Calculated properties

HfSiTe₄ in #12 / r²SCAN+rVV10 with independent particles and r²SCAN+rVV10's gap / independent-particle electronic dielectric constant: 13.18 / difference in optical absorption threshold between polarizations: 0.42 eV
Hg₃Se₂Br₂ in #115 / r²SCAN+rVV10 / me*: 0.08 m₀
Tc₂TaSb in #225 / DFT (r2SCAN) / volume: 16.1 Å3/atom
Hg₂Sb₄O₅Br₄ in #14 / r²SCAN with independent particles and HSE06's gap, at long wavelengths / static birefringence Δn (IPA): 0.209 / n(0) (IPA): 2.14
SnCaN₂ in #166 / r²SCAN+rVV10 / me*: 0.21 m₀
Na₂O₂ (sodium peroxide) in #148 / r²SCAN+rVV10 / magnetic moment: 0.00 μB per atom
Cd₆Ti₆O₂₀Te in #1 / at 0 K, r²SCAN / maximum clamped Pockels coefficient r^S: 5.18 pm/V / best-direction ratio of clamped n³r to the dielectric constant along the field: 2.86 pm/V / largest product of refractive index cubed and clamped Pockels coefficient: 65.8 pm/V
FrH (francium hydride) in #221 / hybrid DFT (HSE06) / computed lowest direct bandgap: 3.26 eV
ZrUK₂O₆ in #225 / DFT (r2SCAN) / electronic contribution to the dielectric constant: 4.60 / lowest optical phonon frequency: 79 cm-1 / highest optical phonon frequency for q → 0 including the nonanalytic term: 838 cm-1 / greatest of the three principal refractive indices: 2.14 / largest principal component of the Born dynamical charge on zirconium: 7.26 e
AlZn₂K₂As₃ in #186 / DFT (r2SCAN) / magnetic moment: 0.00 μB per atom
monoclinic Cu₂SiS₃ / hybrid DFT (HSE06) / computed electronic band gap: 2.51 eV [expt.: band gap = 2.56 eV (powder)]
AlPd₂ in #62 / DFT (r2SCAN) / α_sol (flat surface): 35 % / negative of the ratio of the real to the imaginary part of the permittivity at 633 nm: 0.56 / spectral reflectance at 633 nm: 64 % / visible light transmission (VLT) at 10 nm film thickness: 30 %